DFT results

* HfS$_3$ [No. 11]: r²SCAN+D3(BJ) calculated smallest direct gap 1.516 eV; vs measured: HfS3 (monoclinic ZrSe3-type, P21/m): smallest direct gap = 2.3 eV (nanostructure, UV-vis-NIR absorption)
* AuAsO$_2$ [No. 11], biaxial ε$_∥$ = -0.8%, (001) plane: DD-RSH-CAM calculated smallest direct gap 3.166 eV
* ZnTlAlSe$_3$Te [No. 1]: GW (G0W0 from r²SCAN) calculated smallest direct gap 1.580 eV
* Al₂GaInP₃As [Cm, monoclinic]: HSE06 hybrid DFT calculated smallest direct gap 2.321 eV
* alpha-cristobalite SiO2 [P41212]: evGW0@PBEsol calculated smallest direct gap 9.020 eV; vs measured: SiO2 (P42/mnm): optical gap = 8.75 eV (single crystal, 290 K, optical absorption threshold)
* W$_2$TiS$_5$Te [No. 8]: rVV10 calculated smallest direct gap 0.327 eV
* GaBP$_2$ [No. 156], biaxial ε$_∥$ = +1.6%, (10-10) plane: HSE06 hybrid DFT calculated smallest direct gap 1.740 eV
* K2AcLaSe4 [P2/m], on the lattice of K2AcLaS4: SOGGA calculated smallest direct gap 1.962 eV
* Zr3S3SeTe2 [Cm], +3% biaxial strain in the (001) plane: r²SCAN+D3(BJ) calculated smallest direct gap 0.593 eV
* In5Al2Sb7 [I-4m2]: SG4 (remark: doubtful: the gap is so narrow that the bands may be crossed or inverted) calculated smallest direct gap 0.072 eV
* LaYNb$_2$O$_8$ [No. 82]: HSE06 hybrid DFT calculated smallest direct gap 5.712 eV
* dreyerite (BiVO$_4$): HSE06 hybrid DFT calculated smallest direct gap 3.734 eV
* Zn2TiSnO6 [R3]: r2SCAN meta-GGA calculated smallest direct gap 3.232 eV
* CaB2TiO6 [R-3c]: HISS+SOC calculated smallest direct gap 5.986 eV, hole mass (harmonic mean over directions) 2.186 m_e
* Sr2Cu2MgO2Se2 [I4/mmm]: DFT (PBEsol) calculated smallest direct gap 1.222 eV
* Al$_6$PAs$_3$Sb$_2$ [No. 115]: MN15 calculated smallest direct gap 2.758 eV